DFT results

[rMS-RPBEl] Ta4ZrVN6 (space group P-6): density of states within about 0.4 eV of the Fermi level = 0.167 states/eV per atom
[B3LYP] orthorhombic Ba2In2O5, ε_[100] = +1.2%, uniaxial: calculated smallest direct gap = 2.488 eV; vs measured: Ba2In2O5 (Ima2): optical gap = 2.94 eV (at an unstated temperature, by diffuse reflectance spectroscopy, on a polycrystal)
[N12] In2AlBAs4 (space group Amm2), +0.75% (001) biaxial strain: lowest optical phonon at the zone centre (negative if imaginary) = 47.39 cm⁻¹
[TASK] Cu3TaS3Se (space group R3m): hole mass (harmonic mean over directions) = 0.832 m_e
[HSE03] V4N2AsSb (space group P-6m2): density of states within about 0.2 eV of the Fermi level = 0.649 states/eV per atom
[WC] chalcopyrite CdSiSb2: formation energy = 0.08 eV/atom
[hybrid DFT (HSE06)] V2Mn (space group I4/mmm), -1% biaxial strain in the (110) plane: density of states within about 0.2 eV of the Fermi level = 0.367 states/eV per atom, mean Fermi velocity = 5.852 10⁵ m/s, energy relative to the unstrained cell = 3.224 meV/atom, mean in-plane stress, positive in tension = -4.349 GPa
[hybrid DFT (HSE06)] tetradymite (Bi2Te2S) (space group R-3m), ε_[11-20] = -3%, uniaxial: calculated band gap = 0.82 eV; vs measured: unstrained Bi2Te2S (R-3m): band gap = 0.22 eV (polycrystal, from the Seebeck coefficient against temperature)